compound, symmetry, system, method, result, observed
Be₂CuInS₄, No. 121, -, PBEsol+D3, average electron effective mass 0.24 m_0, -
wurtzite boron phosphide, No. 186, +1% uniaxial strain parallel to [112̄0], GW (G0W0@HSE06), computed direct band gap 3.798 eV, "BP (F-43m): smallest direct gap = 4.25 eV (film, photo- and electroreflectance)"
Mg₃NiO₄, No. 221, "under uniaxial strain of +3% in the [110] direction, other dimensions fixed", DFT-r2SCAN, computed Eg 2.75 eV, -
CsRb₂TcO₄, No. 82, -, DFT-PBEsol, incompressibility 27 GPa, -
Lu₂O₂Te, No. 164, +0.5% (101̄0) biaxial strain, DFT-HSE06, computed direct band gap 1.065 eV; E_strain 0.599 meV atom⁻¹; mean in-plane stress (negative in compression) 1.060 GPa, -
gallium antimonide (GaSb), -, -1% (001) biaxial strain, optB86b-vdW, V/N 29.0 A^3/atom, -
PtSn₃S₈, No. 166, -, DFT-PBEsol, mh* (harmonic average over directions) 1.211 m_0; Voigt–Reuss–Hill shear modulus 28.39 GPa; VRH Young's modulus 69.67 GPa; elastic stiffness c11 77.91 GPa; elastic stiffness c12 21.77 GPa, -
ordered Zr₁.₅Ti₁.₅C₂, No. 5, -, DFT-PBEsol, incompressibility 192 GPa, -